Simulation summary

tin disulfide, two-dimensional structure
functional: r²SCAN
calculated bandgap: 1.97 eV

trigonal Al2 Ga1 In1 N4 in P3m1, no. 156, biaxially strained by +2% in the (0001) plane, cell otherwise fixed
functional: PET-OMat-S+D3(BJ) (machine-learned potential)
strain-induced change in total energy: 11.73 meV per atom
mean biaxial stress (tension positive): 7.496 GPa

tetragonal Al2 Ge1 O6 Sr1 in P4/mmm, no. 123, P = 2 GPa
functional: revPBE
DOS near E_F (about ±0.2 eV): 0.682 states/eV per atom

KCdSb in P4/nmm, +3% biaxial strain in the (001) plane
functional: PET-OMat-S (machine-learned potential)
strain-induced change in total energy: 7.190 meV per atom
mean biaxial stress (tension positive): 1.068 GPa

PbFCl-type samarium oxychloride, (110) biaxial strain, ε = +0.8%
functional: PBEsol
net spin moment: 1.67 μ_B/atom

triclinic Be4 Br3 I5 in P1, no. 1, P = 1.5 GPa
functional: PBE+D3(BJ)
atomic volume: 27.8 Å³ per atom

orthorhombic Hf1 O6 Si2 in C222, no. 21
functional: HSE06@PBE
calculated minimum direct band gap: 6.899 eV

rhombohedral Al1 C2 Cu1 O6 in R3̄, no. 148, (0001) biaxial strain, ε = +1.5%
functional: PBEsol
minimum optical phonon frequency ω_min at the Γ point (imaginary modes negative): 85.18 cm^-1

orthorhombic Ge3 Pd2 Pt1 Ti3 in Amm2, no. 38
functional: MACE-MPA-0 (machine-learned potential)
heat of formation: -0.71 eV per atom

rhombohedral Co1 Cu5 Sn6 in R3̄, no. 148
functional: PBE
heat of formation: -0.03 eV per atom

CuAu-type NiPt, ferromagnetic (100) planes stacked antiferromagnetically
functional: RPBE
remark: doubtful: the cell isn't fully relaxed
DOS near E_F (about ±0.4 eV): 1.805 states/eV per atom
maximum spin magnetic moment on a single atom: 0.476 μB
total energy minus that of the run with ferromagnetic starting moments: 58.87 meV per Ni atom
lab value: Ni0.5Pt0.5 (alloy, Fm-3m): ordered moment 0.28 μB (for Ni, magnetic diffuse neutron scattering)

Ca2N in R-3m
functional: PBE+D3(BJ)
cell parameter a: 3.567 Å
c-axis lattice parameter: 18.79 Å
density: 2.265 g/cm3
average distance from each atom to its closest neighbor: 2.412 Å
lab value: a = 3.638 Å (anti-CdCl2 type)

tetragonal Ca1 O4 Sn2 Zn1 in P4mm, no. 99
functional: r2SCAN+rVV10
density: 5.722 g/cm3
average distance from each atom to its closest neighbor: 2.130 Å
cell parameter a: 3.922 Å
c-axis lattice parameter: 7.675 Å
mean Ca-site bond distance (CN = 4): 2.250 Å

cubic Cl3 Cs1 I1 Rb3 in Pm3̄m, no. 221, uniaxially strained by -2% along [110]
functional: HSE06@PBE
calculated bandgap: 5.37 eV

orthorhombic Hf2 O6 Ti1 in Immm, no. 71, P = 8 GPa
functional: r2SCAN0
calculated minimum direct band gap: 4.409 eV

4H-germanium
functional: r²SCAN
bulk modulus B_0: 74 GPa
lab value: Ge (4-coordinated, Fd-3m): bulk modulus 75 GPa

orthorhombic As1 In3 P2 in C222, no. 21, uniaxially strained by +0.5% along [010]
functional: PBE
atomic volume: 27.5 Å³ per atom

tetragonal Al1 Cu3 Fe1 Pd3 in P4̄m2, no. 115, (001) biaxial strain, ε = +1.6%
functional: PBEsol
net spin moment: 0.46 μ_B/atom

triclinic Mn3 Na1 O12 V4 in P1̄, no. 2
functional: PBE+U
atomic volume: 10.5 Å³ per atom

tetragonal Hf1 N2 V1 in P4/mmm, no. 123, -3.6% axial strain along [100] at fixed cross-section
functional: MACE-MPA-0 (machine-learned potential)
remark: not the ground state
strain-induced change in total energy: 18.70 meV per atom
σ (uniaxial, tension positive): -16.77 GPa

In4PBiSb2 in Pmm2
functional: PET-OMat-S (machine-learned potential)
bulk modulus B_0: 39 GPa

TaMnNiAl in F-43m, on the lattice of TaMnIrAl
functional: RPBE
DOS near E_F (about ±0.2 eV): 0.847 states/eV per atom
mean magnitude of the group velocity on the Fermi surface: 2.666 10⁵ m/s
maximum spin magnetic moment on a single atom: 0.005 μB

cubic N1 Ni3 Zn1 in Pm3̄m, no. 221
functional: PBE
atomic volume: 10.7 Å³ per atom

hexagonal Ag1 In1 in P6̄m2, no. 187, uniaxially strained by -2% along [112̄0]
functional: SevenNet-0 (machine-learned potential)
strain-induced change in total energy: 0.088 meV per atom
σ (uniaxial, tension positive): -0.070 GPa

L12 AlPt₃
functional: r²SCAN
minimum optical phonon frequency ω_min at the Γ point (imaginary modes negative): 99.34 cm^-1

Rb2NiF6 in Fm-3m, +3% biaxial strain in the (001) plane
functional: PBEsol
remark: doubtful
directionally averaged hole effective mass (harmonic mean): 9.181 m_0

orthorhombic Cs1 P2 S6 Tl1 in Imm2, no. 44, biaxially strained by +2.4% in the (100) plane, cell otherwise fixed
functional: GLLB-SC
calculated bandgap: 3.42 eV

cubic rhenium trioxide in Pm3̄m, no. 221, P = 15 GPa
functional: SCAN
remark: doubtful
DOS near E_F (about ±0.2 eV): 0.197 states/eV per atom

ε-gallium telluride
functional: HSE06@PBE
calculated bandgap: 0.69 eV
lab value: GaTe (layered, C2/m): band gap 1.8 eV (0 K)

monoclinic Li3 Mn2 Ni5 O12 in C2, no. 5
functional: PBE+U
maximum spin magnetic moment on a single atom: 3.190 μB

trigonal Cd1 Hg3 S6 Zn2 in P3m1, no. 156
functional: r²SCAN
calculated minimum direct band gap: 0.598 eV

rhombohedral Ge3 N8 Sn3 in R3, no. 146
functional: PBE
heat of formation: 0.25 eV per atom